MgNa2Se4Sn (I-4, tetragonal), under an applied pressure of 2 GPa by DFT-r2SCAN -> a-axis lattice constant 6.929 Å, lattice constant c 8.864 Å, crystal density 3.940 g/cc, average nearest-neighbor distance 2.610 Å, shortest Sn–neighbor distance in the first coordination shell 2.519 Å, maximum distance from Sn to its first-shell neighbors 2.519 Å
InS (Pnnm, orthorhombic) by DFT-r2SCAN -> a-axis lattice constant 4.707 Å, b-axis length 10.66 Å, lattice constant c 3.963 Å, crystal density 4.907 g/cc, average nearest-neighbor distance 2.525 Å; vs experiment: a = 4.451, b = 10.65, c = 3.946 Å (orthorhombic, single crystal, 275 K, single-crystal X-ray diffraction, on the paper's own axes), density = 5.2 g/cm³ (orthorhombic, 298 K)
L12 InPt3 by DFT-r2SCAN -> a-axis lattice constant 4.014 Å, crystal density 17.97 g/cc, average nearest-neighbor distance 2.838 Å, shortest In–neighbor distance in the first coordination shell 2.838 Å, maximum distance from In to its first-shell neighbors 2.838 Å; vs experiment: a = 3.99 Å (Cu3Au type), density = 18.33 g/cm³ (yixunite, given as specific gravity)
Cd3Mg2SeTe4 (R3m, rhombohedral) by DFT-HSE06 -> a-axis lattice constant 4.557 Å, lattice constant c 55.58 Å, crystal density 4.861 g/cc, average nearest-neighbor distance 2.751 Å, shortest Cd–neighbor distance in the first coordination shell 2.740 Å, maximum distance from Cd to its first-shell neighbors 2.840 Å
CaSiTeO6 (P-6c2), +3% uniaxial strain along [0001] by DFT-r2SCAN -> a-axis lattice constant 4.894 Å, lattice constant c 10.58 Å, crystal density 4.414 g/cc, average nearest-neighbor distance 1.884 Å, shortest Te–neighbor distance in the first coordination shell 1.922 Å, maximum distance from Te to its first-shell neighbors 1.922 Å
InAl5PAs5 (Pmm2) by DFT-r2SCAN -> a-axis lattice constant 4.034 Å, b-axis length 4.043 Å, lattice constant c 17.14 Å, crystal density 3.893 g/cc, average nearest-neighbor distance 2.455 Å, shortest P–neighbor distance in the first coordination shell 2.394 Å
C2Zr3 (R3m, rhombohedral) by DFT-PBEsol -> a-axis lattice constant 3.317 Å, lattice constant c 24.14 Å, crystal density 6.449 g/cc, average nearest-neighbor distance 2.261 Å
ordered CdSe0.5Te0.5 (P3m1, trigonal) by DFT-r2SCAN -> a-axis lattice constant 4.490 Å, lattice constant c 21.98 Å, crystal density 5.600 g/cc, average nearest-neighbor distance 2.723 Å